Computed values

When CoSn$_{2}$ (I4/mcm) is calculated with BEEF-vdW, the volume per atom is 18.8 A^3/atom. Experiment gives it a volume of 18.42 Å³/atom (diffraction).

We ran DFT-HSE06 on an Au dopant on a Zn site in Mg$_{2}$IrZn$_{2}$ (C2/c) (1 in 12) (remark: doubtful: it includes the strain energy of another functional's geometry) and found that its substitutional energy is -0.30 eV.